Computed values

CdHgMg2Se2Te2 (space group P1) by DFT-r2SCAN -> B_0 44 GPa
P4Pa3 (space group I-43d), neutral missing Pa atom (V_{Pa}), 28-atom cell by HISS -> DOS near E_F (about ±0.4 eV) 0.618 states/eV per atom
1T-PtSe2 (space group P-3m1), Bi substituting for Pt, 1 in 9 by r2SCAN-L (remark: doubtful: it includes the strain energy of another functional's geometry) -> substitutional energy 0.98 eV
HfTi2Ir2PdZnIn2 (space group Amm2) by DFT-PBEsol -> 589 nm reflectivity 54.19 %, real refractive index (589 nm) 3.408, k at 589 nm 3.214, real refractive index (193 nm) 1.290, k at 193 nm 2.159
BaSr3Zn2 (space group C2/m), neutral H interstitial (H_{i}), 36-atom cell, from the pure elements by SOGGA (remark: doubtful: it includes the strain energy of another functional's geometry) -> E_f -0.63 eV
In4Al2P5Sb (space group P1), Si substituting for P (site 5 of 5), 1 in 10 by DFT-PBEsol (remark: doubtful: the k-mesh, or the interpolation on it, may be too coarse) -> net spin magnetisation per cell 0.330 μ_B, maximum atom-resolved spin moment 0.070 μ_B
Ba5CrN5 (space group C2/m), Cs-on-Ba substitution (Cs_{Ba}) (site 2 of 4), 1 in 20 by r2SCANh -> calculated largest energy gap near the Fermi level 0.281 eV, net spin magnetisation per cell 1 μ_B, maximum atom-resolved spin moment 0.012 μ_B
BeCl3Rb (space group C2/m), Br-on-Cl substitution (Br_{Cl}) (4-fold site), 1 in 18 by DFT-HSE06 -> cell parameter a 11.45 Å, unit-cell parameter b 8.909 Å, c-axis lattice parameter 5.498 Å, mean shortest interatomic distance from the doping site 2.159 Å, relative change in volume per atom 1.350 %
CuRh (space group P4/nmm), neutral missing Cu atom (V_{Cu}), 32-atom cell by DFT-HSE06 -> DOS near E_F (about ±0.4 eV) 0.596 states/eV per atom
(100) CoFe3Mn surface (space group Imm2), 3.6 Å film by DFT-PBEsol (remark: doubtful) -> DOS near E_F (about ±0.2 eV) 1.157 states/eV per atom, degree of spin polarisation around E_F -43.20 %, maximum atom-resolved spin moment 3.601 μ_B
CeCu2In (space group Fm-3m), Au substituting for Cu, 1 in 16 by DFT-HSE06 (remark: doubtful) -> degree of spin polarisation around E_F -2.88 %, net spin magnetisation per cell 8.406 μ_B, maximum atom-resolved spin moment 0.961 μ_B
HfS2Sn (space group R-3m) by PET-MAD-S 1.6 (machine-learned potential) -> enthalpy of formation -1.25 eV/atom
Ta2NbCN2 (space group P3m1), (11-20) surface, 4.4 Å film by optB88-vdW (remark: doubtful: it includes the strain energy of another functional's geometry) -> surface energy σ 3.31 J/m²
fluorite-type Al2Pt (space group Fm-3m), As-on-Pt substitution (As_{Pt}), 1 in 16 by DFT-PBEsol -> DOS near E_F (about ±0.4 eV) 0.364 states/eV per atom
chalcopyrite As2MgSi (space group I-42d), Sn-on-As substitution (Sn_{As}), 12.5% Sn by B3LYP (remark: doubtful: the cell isn't fully relaxed) -> calculated largest energy gap near the Fermi level 0.484 eV, calculated ε(lowest unoccupied) − ε(highest occupied) 0.000 eV, net spin magnetisation per cell 0.500 μ_B, maximum atom-resolved spin moment 0.118 μ_B; vs observed: undoped As2MgSi (I-42d): band gap = 1.83 eV
AlN4Sc2Y (space group R-3m), neutral missing Al atom (V_{Al}), 32-atom cell by DFT (LDA) (remark: doubtful: the moment doesn't fit the electron count, so bands are partly filled on this k-mesh) -> net spin magnetisation per cell 1.208 μ_B, maximum atom-resolved spin moment 0.110 μ_B
C2OTi3 (space group C2/m), Sn-on-Ti substitution (Sn_{Ti}) (site 1 of 2), 1 in 18 by OFR2 (remark: doubtful: it includes the strain energy of another functional's geometry) -> substitutional energy 6.06 eV
BaPdO3 (space group P63mc) by DFT-r2SCAN -> calculated smallest direct gap 2.093 eV
RuVW (space group P4/nmm) by MGGAC -> calculated E_g 0.00 eV
(001) antiferroelectric CNNa surface, 14.6 Å film by MS1 -> calculated smallest direct gap 5.170 eV
W3MoSe4Te4 (space group P-6m2), Ta substituting for Mo, 1 in 4 by DFT-HSE06 -> calculated ε(lowest unoccupied) − ε(highest occupied) 0.000 eV
(001) LaO4Sb surface (space group C2/c), 10.2 Å film by r2SCAN+D4 -> E_vac − E_VBM 5.84 eV
ZrTiAg, (101) film, about 10 Å thick, with Li for the outermost Ag by DFT-r2SCAN (remark: doubtful) -> WF 3.32 eV
(100) Po3Ra surface (space group P4/mbm), 8.2 Å film by BEEF-vdW -> E_vac − E_CBM 4.26 eV
RbIrTe2 (space group R-3m) by PET-OMAD-S (machine-learned potential) -> G_Hill 21.22 GPa, Hill-averaged Young's modulus 55.44 GPa, elastic stiffness constant C11 112.1 GPa, elastic stiffness constant C12 37.24 GPa, elastic stiffness constant C13 27.99 GPa, elastic stiffness constant C33 52.43 GPa
(001) Co5Ni2 surface (space group C2/m), 16.2 Å film by DFT-r2SCAN -> calculated E_g 0.00 eV
Sb3AsS6 (space group P21/m), P substituting for S (site 3 of 6), 1 in 24 by MS-PBEl (remark: doubtful: it includes the strain energy of another functional's geometry) -> substitutional energy 0.84 eV
AgAuCl4Cs2F2 (space group Fmmm) by HSEsol (remark: doubtful: it includes the strain energy of another functional's geometry) -> Cs2AgAuF6–Cs2AgAuCl6 mixing energy (I4/mmm endmembers as reference) 15.41 meV per atom
Au2Cu3InSn6 (space group R-3), neutral missing Cu atom (V_{Cu}) (next to 1 Au, 1 In and 6 Sn), 24-atom cell by DFT-r2SCAN -> DOS near E_F (about ±0.4 eV) 0.377 states/eV per atom
GeYZr (space group I4/mmm), As-on-Ge substitution (As_{Ge}), 1 in 10 by AM05 (remark: doubtful: it includes the strain energy of another functional's geometry) -> substitutional energy -0.91 eV
Pd8Au2Te (space group C2/m) by PET-MAD-S 1.6 (machine-learned potential) -> G_Hill 34.28 GPa, Hill-averaged Young's modulus 95.53 GPa, Poisson's ratio (Voigt–Reuss–Hill average) 0.393, aggregate compressional wave velocity V_P 3.876 km/s, transverse wave speed c_T in a polycrystalline solid 1.625 km/s, Debye temperature from elastic constants 217.3 K
ZnP2O4H4 (space group Pmma), neutral P interstitial, 44-atom cell by HSE03 -> calculated ε(lowest unoccupied) − ε(highest occupied) 2.265 eV, net spin magnetisation per cell 1 μ_B, maximum atom-resolved spin moment 0.129 μ_B